First-principles data

Task: estimate the r2SCAN+rVV10 result for LuTaC (R3m, #160).
Answer: calculated density 12.63 g/cm3, cohesive energy Ec 7.34 eV/atom and total DOS at the Fermi energy 0.618 per eV per atom

Task: estimate the r2SCAN result for Si15N19 (C2/m, #12).
Answer: electron band mass 1.75 m_0

Q: What does r2SCAN with spin-orbit coupling give for Na3TeF (Pm-3m, #221)?
A: The VBM spin splitting (r2SCAN) is 0.000 meV, the Rashba parameter at the VBM (r2SCAN) is 0.00 eV Å, the r²SCAN spin-splitting energy ΔE at the CBM is 0.000 meV, the CBM Rashba splitting parameter calculated with r²SCAN is 0.00 eV Å and the valence-band-edge valley splitting calculated with r²SCAN is 0.000 meV.

Q: What does HSE06, on the structure from r2SCAN+rVV10 give for KNaSiF6 (F-43m, #216)?
A: The ion-clamped dielectric constant from the HSE06 hybrid functional is 1.78.

Q: What does r2SCAN+rVV10 give for InSnSBr (Pmn21, #31)?
A: The calculated smallest valence-to-conduction band separation at the same k-point is 1.29 eV.

Q: What does HSE06 with spin-orbit coupling give for CsGeI3 (R3m, #160)?
A: The CBM spin splitting (HSE06) is 13 meV, the Rashba parameter at the conduction band minimum (HSE06) is 0.59 eV Å, the single-axis share of the spin texture at the conduction band minimum in HSE06 is 50 %, the overall single-axis fraction of the CBM spin texture (HSE06) is 50 %, the valley splitting Δv of the valence band edge at the HSE06 level is 0.000 meV and the HSE06 lowest direct band gap minus fundamental band gap, both including spin–orbit coupling is 0.00 eV.

Q: What does r2SCAN give for B2 NiGa (Pm-3m)?
A: The volume is 11.9 Å³/atom.
Experiment gives it a volume of 12.09 Å³/atom (diffraction).

Task: estimate the r2SCAN+rVV10 result for Rb2AgNbTe4 (Fddd, #70).
Answer: volume 37.4 Å³/atom

Task: estimate the PBEsol, from the Fermi surface result for Sc5Tl3 (P63/mcm, #193).
Answer: ⟨ħω_p⟩ 1.58 eV

Q: What does r2SCAN give for Th(UO2)6(SO4)8 (Fm-3, #202)?
A: The magnetic moment per atom is 0.00 μB per atom.

Task: estimate the r2SCAN result for NaLaZr2O6 (Pmc21).
Answer: magnetic moment per atom 0.00 μB per atom

Q: What does Boltzmann equation in PET-MAD (on a structure that the potential relaxed and DFT didn't) give for SrZrAs2O8 (I-4, #82) (temperature: 300)?
A: The directionally averaged lattice contribution to the thermal conductivity at room temperature (MLFF + BTE) is 4.90 W m⁻¹ K⁻¹, the largest principal value of the lattice thermal conductivity tensor at room temperature (machine learning interatomic potential, phonon BTE) is 5.70 W m⁻¹ K⁻¹, the min. principal κL (300 K, BTE, MLIP) is 3.40 W m⁻¹ K⁻¹, the ratio of κL along the most conductive direction to that along the least conductive at room temperature (Boltzmann transport, ML interatomic potential) is 1.69, the average isotopically pure lattice thermal conductivity at room temperature (BTE, machine-learning potential) is 4.90 W m⁻¹ K⁻¹ and the phonon ⟨Γ/ω⟩ at room temperature (MLIP, BTE) is 1.6 %.

Task: estimate the r2SCAN+rVV10 result for CsRbPdC2 (Pmn21, #31).
Answer: calculated density 4.24 g/cm3, energy above the convex hull of competing phases 23 meV/atom and cohesive energy Ec 4.32 eV/atom

Q: What does r2SCAN+rVV10 give for Sc(SCN)S (Pmmn, #59) (remark: without LO-TO splitting)?
A: The top zone-centre optical mode is 2023 cm⁻¹.

Task: estimate the HSE06 result for CuGe2P3 (Cc, #9).
Answer: magnetic moment per atom 0.00 μB per atom

Q: What does r2SCAN give for SrCdSbH (P3m1, #156)?
A: The maximum longitudinal thickness-mode coupling k_t² is 5.3 %, the max. longitudinal piezoelectric d coefficient is 14.9 pC/N, the highest longitudinal piezoelectric stress constant is 0.64 C m⁻², the maximum effective transverse piezoelectric coefficient e31,f is 0.43 C m⁻², the max. g33 over all orientations is 93.3 mV m/N and the maximum piezoelectric energy-harvesting FOM (e31,f)²/(ε_0ε_r) is 1.0 GPa.